DFT results

Crystal & Symmetry & System & Functional & Volume per atom [Å3/atom] & measured \\
\hline
MgCd2ZnTe4 & Pm & at 3 GPa & r2SCAN & 31.1 & - \\
Ti2PtPdSi4 & Pm & +2% uniaxial strain along [010] & PET-MAD-S 1.6 (machine-learned potential) & 14.9 & - \\
orthorhombic In$_4$NAs$_3$ & #25 & biaxially strained by -1% in the (010) plane & LDA & 23.4 & - \\
orthorhombic VTaTi$_2$ZrN$_5$ & #44 & - & PBE & 10.3 & - \\
hexagonal Pb$_4$InLi$_3$Na$_8$ & #187 & - & PBE & 29.8 & - \\
orthorhombic CrWGe$_2$Si$_2$ & #38 & biaxially strained by -1% in the (100) plane & PBE & 13.6 & - \\
rhombohedral SnPdCuAg & #160 & at 6 GPa & r2SCAN & 15.6 & - \\
hexagonal Li$_6$PBi & #187 & biaxially strained by +0.75% in the (0001) plane & PBEsol & 18.1 & - \\
FePtCo6 & P4/mmm & - & EAM (force field) & 11.5 & - \\
CsCl-type RuZr & - & - & PBE & 17.5 & volume = 17.21 Å³/atom (diffraction) \\
YCu2InO4 & P-3m1 & - & PBEsol & 14.4 & - \\
alpha-AlLiO$_2$ & #166 & biaxially strained by -1% in the (0001) plane & WC & 8.0 & unstrained AlLiO2 (P41212): volume = 10.43 Å³/atom (345 K, diffraction) \\
monoclinic Ga$_8$MgNa & #12 & - & PET-MAD-S 1.6 (machine-learned potential) & 19.3 & - \\
monoclinic GaAlSc$_4$N$_6$ & #5 & - & PBE & 10.7 & - \\
orthorhombic ordered Mg$_{0.4}$Zn$_{0.6}$O & #44 & biaxially strained by -0.75% in the (001) plane & PBEsol & 11.8 & - \\
orthorhombic Ni$_3$Ta$_2$ZrSi$_6$ & #71 & - & PBE & 13.7 & - \\
Ag & Fm-3m & - & r2SCAN & 17.4 & volume = 16.87 Å³/atom (diffraction) \\
hexagonal Cu$_2$La & #191 & - & PBEsol & 19.9 & volume = 20.76 Å³/atom (diffraction) \\
tetragonal NbHfPb$_2$O$_6$ & #123 & - & PBE & 14.0 & - \\
rhombohedral ordered Pb$_3$P$_{0.5}$As$_{1.5}$ & #166 & biaxially strained by +0.5% in the (0001) plane & PBEsol & 32.3 & - \\
rhombohedral ordered Mg$_{0.5}$Zn$_{0.5}$O & #166 & - & r2SCAN+D4 & 9.4 & - \\
HfZr2TiO8 & Cm & - & PET-MAD-S 1.6 (machine-learned potential) & 13.5 & - \\
B2 CoAl & Pm-3m & +2.25% uniaxial strain along [001] & PET-MAD-S 1.6 (machine-learned potential) & 11.4 & - \\
tetragonal Ti$_2$HfPb$_3$O$_9$ & #123 & - & PBEsol & 12.7 & - \\